Calculated properties

DFT-PBE predicts that cubic Laves phase HfNi$_{2}$ has an a of 6.927 angstrom, a theoretical density of 11.82 g/cm³, an average nearest-neighbour interatomic distance of 2.590 angstrom and a mean nearest-neighbour (NN) distance of hafnium for a coordination number of 16 of 2.904 angstrom. In experiments on HfNi2 (Fd-3m), a = 6.906 Å (diffraction).
DFT-PBE gives Ag on the Mg site (Ag$_\text{Mg}$) in MgSbF$_{5}$ (P2$_{1}$/c, No. 14) (1-in-4 replacement) an a of 5.683 angstrom, a b lattice parameter of 10.25 angstrom, a unit cell dimension c of 8.371 angstrom, an avg. dopant–NN distance (6 neighbors) of 2.281 angstrom and a change in cell volume per atom of 3.944 %.
DFT-r2SCAN gives Ga6AsSb5 (Cm) an a of 15.92 angstrom, a b lattice parameter of 4.267 angstrom and a unit cell dimension c of 10.21 angstrom.
DFT-PBE gives Tl on the Cd site (Tl$_\text{Cd}$) (site 1 of 2) in Cd$_{2}$Zn$_{3}$S$_{5}$ (Cm, No. 8) (1-in-6 replacement) an a of 6.888 angstrom, a b lattice parameter of 3.977 angstrom, a unit cell dimension c of 16.75 angstrom, an avg. dopant–NN distance (4 neighbors) of 2.691 angstrom and a change in cell volume per atom of 1.662 %.
DFT-PBEsol gives Mo on the Hf site (Mo$_\text{Hf}$) in HfTi$_{2}$N$_{3}$ (I4/mmm, No. 139) (1-in-5 replacement) an a of 3.049 angstrom, a unit cell dimension c of 12.90 angstrom, an avg. dopant–NN distance (6 neighbors) of 2.176 angstrom and a change in cell volume per atom of -1.278 %.
DFT-PBEsol gives Bi on the Pb site (Bi$_\text{Pb}$) (site 1 of 3) in Pb$_{3}$Sn$_{2}$S$_{2}$Se$_{3}$ (Cm, No. 8) (1-in-9 replacement) an a of 7.253 angstrom, a b lattice parameter of 4.139 angstrom, a unit cell dimension c of 17.72 angstrom, an avg. dopant–NN distance (6 neighbors) of 2.914 angstrom and a change in cell volume per atom of -0.303 %.
DFT-r2SCAN predicts that Zr on the Hf site (Zr$_\text{Hf}$) in HfO$_{2}$ (Pbca, No. 61) (dopant: Zr, 12.5%) has an a of 5.168 angstrom, a b lattice parameter of 5.297 angstrom, a unit cell dimension c of 10.15 angstrom, an avg. dopant–NN distance (7 neighbors) of 2.157 angstrom and a change in cell volume per atom of 0.284 %.
DFT-PBEsol gives Pb on the In site (Pb$_\text{In}$) in InAlO$_{3}$ (R32, No. 155) (1-in-8 replacement) an a of 5.227 angstrom, a unit cell dimension c of 13.63 angstrom, an avg. dopant–NN distance (6 neighbors) of 2.326 angstrom and a change in cell volume per atom of 1.510 %.
DFT-PBEsol gives Al substituting for Ge in hexagonal-diamond Ge (P63/mmc) (1 in 36) an a of 4.000 angstrom, a unit cell dimension c of 6.632 angstrom, an avg. dopant–NN distance (4 neighbors) of 2.460 angstrom and a change in cell volume per atom of -0.046 %.
DFT-PBEsol gives SnGe3Si2N8 (C2) an a of 9.555 angstrom, a b lattice parameter of 6.878 angstrom and a unit cell dimension c of 6.688 angstrom.
DFT-PBE gives Sb on the Ge site (Sb$_\text{Ge}$) (site 3 of 3) in 6H-GeC (1-in-18 replacement) an a of 3.285 angstrom, a unit cell dimension c of 16.09 angstrom, an avg. dopant–NN distance (4 neighbors) of 2.123 angstrom and a change in cell volume per atom of 1.760 %.
DFT-r2SCAN gives Ge$_{3}$SiO$_{8}$ (P2/m, No. 10) an a of 4.351 angstrom, a b lattice parameter of 2.821 angstrom and a unit cell dimension c of 8.720 angstrom.